DFT results

According to r²SCAN+rVV10, C17H12F4O (space group No. 2) has an electron effective mass at 8° from c* of 5.8 m₀ and a conduction-band effective mass at 15° from [1−10] of 19 m₀.
At the r²SCAN+U level, Cl8 Li2 Np1 Sr1 (space group No. 10) shows a magnitude of ms(Np) with SOC of 2.71 μ_B and a net spin moment with SOC of 2.88 μB per formula unit.
At the r²SCAN level, Ca1 Cu1 Ge2 Pd1 (space group No. 119) shows a first-neighbor distance r(Cu–Ge) of 2.47 Å, a first-neighbor distance r(Pd–Ge) of 2.47 Å and a first-neighbor distance r(Ca–Ge) of 3.23 Å.
According to r²SCAN shifted to the HSE06 gap, IrCuCdH6 (space group C2) has a theoretical excess of the optical onset over the energy gap of 1.08 eV, a photon energy at which the direct absorption coefficient reaches 10 μm⁻¹ of 3.21 eV, a 589 nm absorption coefficient due to k-conserving transitions of 0.00 per μm and a η_max of an ideal 0.5 μm thick solar cell (direct transitions only) of 2.9 %.
At the r²SCAN level, Ge5 Pt3 Sr2 (space group No. 72) shows a plasma energy ħω_p of 3.32 eV, an rms band velocity at the Fermi level of 4.94 ×10⁵ m/s, a product of resistivity and mean free path of 23.6 ×10⁻¹⁶ Ω m², a smallest principal plasma frequency of 3.12 eV, a max. plasma freq. of 3.67 eV and a resistivity × MFP along the best axis of 20.3 ×10⁻¹⁶ Ω m².
According to r²SCAN + spin-orbit coupling, Fe2 Sn1 Ti1 (space group No. 123) has a spin magnetization of 0.80 T.
According to r²SCAN+rVV10, Eu1 K1 Se4 V1 (space group No. 11) has a μ0M of 0.41 T.
At the r²SCAN level, Li2WO4(IV) shows a mean atomic volume of 10.3 A^3/atom. In experiments on Li2WO4 (C2/c), the volume is 10.36 Å³/atom (diffraction).
According to r²SCAN+U, O9 P2 V2 Zn1 (space group No. 62) has a zinc electric field gradient (Vzz) of 0.83 ×10²¹ V/m², a Zn-site field-gradient asymmetry parameter of 0.20, a magnitude of CQ(Zn) of 2.44 MHz and a highest NQR transition frequency for Zn of 0.725 MHz.
At the r²SCAN + spin-orbit coupling level, Br8 Sn1 Sr3 (space group No. 21) shows a magnitude of the valence-band spin splitting of 4 meV and a spin-orbit-induced spin splitting in the conduction band of 6 meV.
According to r²SCAN shifted to the HSE06 gap, O6 Ta1 Tl1 Zr1 (space group No. 102) has a photon energy at which the direct absorption coefficient reaches 1 μm⁻¹ of 3.93 eV, a theoretical excess of the optical onset over the energy gap of 0.60 eV, a photon energy at which the direct absorption coefficient reaches 10 μm⁻¹ of 4.60 eV, a 589 nm absorption coefficient due to k-conserving transitions of 0.00 per μm and a η_max of an ideal 0.5 μm thick solar cell (direct transitions only) of 0.2 %.
At the r²SCAN+U level, Cr1 Nd1 O4 (space group No. 141) shows an average electron effective mass of 4.40 m₀.